Computed values

Calculations on the (10-10) face of CuS2 (copper sulfide) (R-3m) (film thickness 8.4 Å) with r²SCAN yield a calculated band gap of 0.0 eV. Experimentally, bulk CuS2 (Pa-3) has a band gap of 0 eV (a metal, no gap).

With GGA-PBEsol, we obtain for RuPd5GeSi2 (Amm2) a calculated band gap of 0.0 eV.

With HSE, we obtain for SrPb2Sn3Se9 (strontium lead tin selenide) (C2) a calculated band gap of 0.0 eV.

Calculations on intermetallic Cu4Pd3In3Sn2 (Cm) with HSE yield a calculated band gap of 0.0 eV.

Calculations on the (110) face of Cu2SnS2Se (Cmc2_1) (film thickness 17.3 Å) with HSE yield a calculated band gap of 0.6 eV.

Calculations on intermetallic Nb7Ir6 (R-3m) with r2SCAN+rVV10 yield a calculated band gap of 0.0 eV.

Calculations on the (10-11) face of Y3Se2 (yttrium selenide) (R-3c) (film thickness 11.3 Å) with HISS yield a calculated band gap of 0.0 eV.

With LAK, we obtain for an ultrathin sheet of CdI2-type VBr2 (P-3m1) (layer count 1) (remark: not the ground state) a calculated band gap of 2.6 eV.

With DFT-LDA, we obtain for the (100) face of intermetallic Sc2Zn (I4/mmm) (film thickness 9.8 Å) a calculated band gap of 0.0 eV.

Calculations on the (10-10) face of CuBiS2 (copper bismuth sulfide) (R-3m) (film thickness 10.8 Å) with r²SCAN yield a calculated band gap of 0.0 eV. As measured, bulk CuBiS2 (Pnma) has a band gap of 1.65 eV (approximate value).

Calculations on the (100) face of BeCd3S4 (beryllium cadmium sulfide) (I-42m) (film thickness 14.0 Å) with EV93 yield a calculated band gap of 1.1 eV.

Calculations on the (100) surface of In3Al2N2P3 (Imm2) (7.5 Å film) with r²SCAN yield a calculated band gap of 0.9 eV.

With r2SCAN+D3(BJ), we obtain for InGaTe3 (indium gallium telluride) (Cmc2_1) a calculated band gap of 0.8 eV.

With HSE, we obtain for the (11-20) face of intermetallic AuSnBi (P3m1) (film thickness 10.5 Å) a calculated band gap of 0.0 eV.

With BEEF-vdW, we obtain for the (11-20) face of intermetallic Ba2Rh (P-3m1) (film thickness 6.6 Å) a calculated band gap of 0.0 eV.

With HSE, we obtain for the (110) face of intermetallic RhCo2Ni2Al5 (P4/mmm) (film thickness 6.1 Å) a calculated band gap of 0.0 eV.

Calculations on the (10-10) face of intermetallic La6GaSn2 (P-62m) (film thickness 21.2 Å) with HSEsol yield a calculated band gap of 0.0 eV.

With HSE, we obtain for Fe4Co (Fmmm) a calculated band gap of 0.0 eV.

With DFT-LDA, we obtain for an ultrathin sheet of Ge2Bi2S5 (P-3m1) (layer count 1) a calculated band gap of 0.6 eV.

With N12, we obtain for In5Ga3Te2Se6 (Cm) a calculated band gap of 0.5 eV.

Calculations on the (010) surface of Ta2Ti3C5 (Immm) (6.5 Å film) with GGA-PBEsol yield a calculated band gap of 0.0 eV.

Calculations on the (010) face of intermetallic Pd13Sn2 (P-1) (film thickness 11.9 Å) with HSEsol yield a calculated band gap of 0.0 eV.

Calculations on the (11-20) surface of HgIn4P4S (R3m) (4.2 Å film) with HSE yield a calculated band gap of 2.6 eV.

Calculations on intermetallic FeCd6 (Cmcm) with LAK yield a calculated band gap of 0.0 eV.